Computed values

Nb7Mo (space group I4/mmm) by GFN1-xTB (tight binding) (remark: without LO-TO splitting) → highest-frequency Γ mode without LO–TO splitting 177 cm-1
Co5Pd3 (space group R3m) by EAM (force field) → atomic volume 12.7 Å^3/atom
Nb2Ta2S5Se3 (space group P3m1), at p = 3 GPa by rev-vdW-DF2 → atomic volume 18.9 Å^3/atom
MgAu2Ga (space group P6_3/mmc), +1.5% biaxial strain in (11-20), no Poisson relaxation by PET-OMat-S (machine-learned potential) → strain energy per atom 4.961 meV per atom, average in-plane normal stress (+ tensile, − compressive) 2.722 GPa
Y6Ir4AgAu (space group I4/mmm) by GAM → E_form -0.49 eV/atom
CdGe2O5 (space group P-1) by AK13 → me* 0.32 mₑ
3R-MoSe2 by HSE06+D3 → computed Eg 1.47 eV; vs lab value: MoSe2 (R3m): optical gap 1.54 eV (nanostructure, 1 layer, photoluminescence)
Mg3P2 (space group C2/m) by GLLB-SC → computed min. direct gap 3.322 eV; vs lab value: Mg3P2 (Ia-3): band gap 1.6 eV (approximate value)
PtGe6S2Se5 (space group C2/m), at p = 2 GPa by DFT (PBEsol) → atomic volume 19.9 Å^3/atom
Sc3Ga (space group Pm-3m) by TPSS (remark: doubtful: it includes the strain energy of another functional's geometry) → ΔE relative to P63/mmc 14.42 meV per atom
Hf3NbC2Si2 (space group P3m1) by DFT (r2SCAN) → atomic volume 15.0 Å^3/atom
Cr2O (space group Pbcn) by DFT (r2SCAN) → θD from elastic constants 662.2 K
RbLiCuAs (space group P2_1/m) by hybrid DFT (HSE06) → atomic volume 26.0 Å^3/atom
NbIr (space group P4/mmm) by DFT (r2SCAN) → reflectance at 589 nm 54.88 %, extinction coefficient at 589 nm 3.021, index of refraction n for 193 nm light 1.329, extinction coefficient at 193 nm 2.834
ordered ZnSe0.5Te0.5 (space group R3m) by PET-OMat-S (machine-learned potential) → elastic modulus C44 20.55 GPa, polycrystalline Poisson's ratio ν (Hill average) 0.289, longitudinal wave velocity of the polycrystalline aggregate 3.872 km/s, isotropic aggregate VS 2.108 km/s, θD from elastic constants 234.6 K
Cs2AgPbBr5Cl (space group I4mm) by PET-OMAD-S (machine-learned potential) → atomic volume 33.7 Å^3/atom
Au2Ag3 (space group I4/mmm) by EAM (force field) (remark: without LO-TO splitting) → highest-frequency Γ mode without LO–TO splitting 156 cm-1
Mg6SnO8 (space group Fm-3m) by MACE-MPA-0 (machine-learned potential) → incompressibility 128 GPa
Cd2HgZnS4 (space group Cm) by WC → hole conductivity effective mass (directional harmonic mean) 0.303 mₑ, E − E(Pm order, 62% unlike pairs) -4.479 meV per atom
Pt4AgPdSi2 (space group Cm) by DFT (LDA) → computed Eg 0.00 eV
Sr2FeZnO6 (space group Fm-3m) by TM → reflectance at 589 nm 43.37 %, index of refraction n for 589 nm light 3.322, extinction coefficient at 589 nm 2.188, index of refraction n for 193 nm light 1.633, extinction coefficient at 193 nm 0.273
TaNi2Zn3 (space group P4/mmm) by AM05 → density of electronic states g(E) within roughly 0.2 eV on either side of the Fermi level 0.509 states/eV per atom
Zn4AlGaO7 (space group P63/mmc) by hybrid DFT (HSE06) (remark: doubtful: it includes the strain energy of another functional's geometry) → E_form -1.87 eV/atom
ordered Ti5Ta0.5Nb0.5 (space group C2/m), ε_biax = +1.2% in the (001) plane by DFT (r2SCAN) → density of electronic states g(E) within roughly 0.4 eV on either side of the Fermi level 1.471 states/eV per atom, strain energy per atom 0.789 meV per atom, average in-plane normal stress (+ tensile, − compressive) 0.552 GPa